r2SCAN with independent particles and HSE06's gap gives K2SnO2 in No. 60 (gap: HSE06, wavelength: 589, thickness: 500) an absorption coefficient at 589 nm of 0.00 per μm.
r2SCAN+rVV10 with independent particles and HSE06's gap predicts that Na2Ge2Se5 in No. 63 has an absorption coefficient at 589 nm of 0.00 per μm.
an independent-particle absorption spectrum (r2SCAN+D4, shifted to HSE06's gap) gives tungsten(IV) sulfide in No. 166 (gap: HSE06, wavelength: 589, thickness: 500) (remark: on HSE06's gap) an absorption coefficient at 589 nm of 0.00 per μm, a limiting solar efficiency of a film 500 nm thick of 12.3 %, a refractive index at 589 nm of 3.74 and a birefringence at 589 nm of 1.277. As measured, WS2 (P63/mmc) has a size of the birefringence of 1.31 (roughly, optically negative, for light of 1,550 nm, by spectroscopic ellipsometry, on exfoliated multilayer flakes). As measured, WS2 (layered, uniaxial, P63/mmc) has a refractive index of 2.44 (at 1550 nm, along c, spectroscopic ellipsometry).